Computed values

According to DFT (PBEsol), hexagonal La2O3 [P-3m1] has a total (electronic + ionic) dielectric constant of 26.2. Measurements on it find a static permittivity of 30 (hexagonal).

According to DFT (PBEsol), elpasolite Cs2NaInCl6 has a total (electronic + ionic) dielectric constant of 8.6.

According to PBE+D3(BJ), CsCl-type CsF [Pm-3m] has a total (electronic + ionic) dielectric constant of 20.6. When CsF (Fm-3m) is measured, the static permittivity is 8.08 (293 K).

According to DFT (PBEsol), cubic BP has a total (electronic + ionic) dielectric constant of 9.4. Experimentally, BP (F-43m) has a static permittivity of 11 (zincblende, 300 K).

At the DFT (PBEsol) level, ordered Ga0.25Al0.75N [Pm] ((001) in-plane biaxial strain of +1.5%) shows a total (electronic + ionic) dielectric constant of 9.3.

At the DFT (PBE) level, zincblende CdS [F-43m] (pressure: 1 GPa) (remark: doubtful) shows a total (electronic + ionic) dielectric constant of 10.0. As measured, CdS (wurtzite, zincblende) at ambient pressure has a static permittivity of 8.9 (300 K).

At the DFT (r2SCAN) level, petedunnite (CaZnSi2O6) shows a total (electronic + ionic) dielectric constant of 9.2.

At the DFT (PBEsol) level, ordered ScIn0.5Al0.5O3 [R3] (pressure: 6 GPa) shows a total (electronic + ionic) dielectric constant of 15.0.

At the DFT (PBE) level, TiSiC2 [P63mc] (-3% strain applied along the [0001] axis) shows a total (electronic + ionic) dielectric constant of 18.9.

According to DFT-LDA, CsI [Fm-3m] has a total (electronic + ionic) dielectric constant of 5.1. Experiment gives CsI (CsCl structure, Pm-3m) a static permittivity of 6.34 (75 K).

At the DFT (PBE) level, BN [F-43m] ((001) in-plane biaxial strain of -1.6%) shows a total (electronic + ionic) dielectric constant of 6.8. Experiment gives unstrained BN (zincblende, F-43m) a static permittivity of 7.1.

According to DFT (r2SCAN), matlockite PbFCl has a total (electronic + ionic) dielectric constant of 45.0.

According to DFT (PBEsol), 3C-SiC ((001) in-plane biaxial strain of -1%) has a total (electronic + ionic) dielectric constant of 10.3. In experiments on unstrained SiC (3C, F-43m), the static permittivity is 10.

According to DFT (PBEsol), ZnTe [F-43m] (-4.5% strain applied along the [110] axis) (remark: doubtful) has a total (electronic + ionic) dielectric constant of 11.4. Experiment gives unstrained ZnTe (zincblende, F-43m) a static permittivity of 10.1 (single crystal, clamped).

According to DFT (PBE), Y2GeSiO7 [Cm] has a total (electronic + ionic) dielectric constant of 10.4.

At the DFT (PBEsol) level, ilmenite NaSbO3 [R-3] ((0001) in-plane biaxial strain of +1%) shows a total (electronic + ionic) dielectric constant of 8.0.

At the DFT (PBEsol) level, CdIn2Se4 [P-42m] (remark: doubtful) shows a total (electronic + ionic) dielectric constant of 11.8.

At the DFT (PBEsol) level, Zn2SSe [P-4m2] (+3% biaxial strain in the (100) plane) (remark: doubtful) shows a total (electronic + ionic) dielectric constant of 10.4.

According to DFT (PBEsol), zincblende GaN has a total (electronic + ionic) dielectric constant of 10.6. Experimentally, it has a static permittivity of 9.3 (zincblende).

At the DFT (r2SCAN) level, Mg5Zn2O7 [C2/m] (under uniaxial strain of +4.5% in the [010] direction, other dimensions fixed) shows a total (electronic + ionic) dielectric constant of 18.0.

At the DFT (r2SCAN) level, Ga5AlN6 [P31m] ((0001) in-plane biaxial strain of +1.5%) shows a total (electronic + ionic) dielectric constant of 9.9.

At the DFT (PBE) level, Cs2AgYCl6 [Fm-3m] shows a total (electronic + ionic) dielectric constant of 12.4.

According to DFT (PBEsol), Sc5AlN6 [R32] has a total (electronic + ionic) dielectric constant of 111.0.

According to PBE+D3(BJ), Pd3P2S8 [P-3m1] (+1.5% uniaxial strain along [1-100]) has a total (electronic + ionic) dielectric constant of 8.0.

At the DFT (PBEsol) level, YScSi2O7 [C2] (+3.6% biaxial strain in the (001) plane) shows a total (electronic + ionic) dielectric constant of 11.5.

According to DFT (PBEsol), ordered ZnTe0.25Se0.75 [P-43m] (remark: doubtful) has a total (electronic + ionic) dielectric constant of 11.0.

At the DFT (r2SCAN) level, LuYAl2O6 [Imm2] shows a total (electronic + ionic) dielectric constant of 26.2.

According to r²SCAN+D4, ordered KBr0.75Cl0.25 [Im-3m] has a total (electronic + ionic) dielectric constant of 8.5.

At the DFT (PBEsol) level, KInS2 [R-3m] ((0001) in-plane biaxial strain of +1.5%) shows a total (electronic + ionic) dielectric constant of 13.5.

According to DFT (PBEsol), GaAl2N3 [P3m1] has a total (electronic + ionic) dielectric constant of 9.0.

According to DFT (PBEsol), BaScGeH [P3m1] (in the unit cell of BaAlGeH) (remark: doubtful) has a total (electronic + ionic) dielectric constant of 19.1.

According to PBE+D3(BJ), 2H-WSe2 has a total (electronic + ionic) dielectric constant of 13.3. In the lab, it shows a static permittivity of 16 (in the basal plane).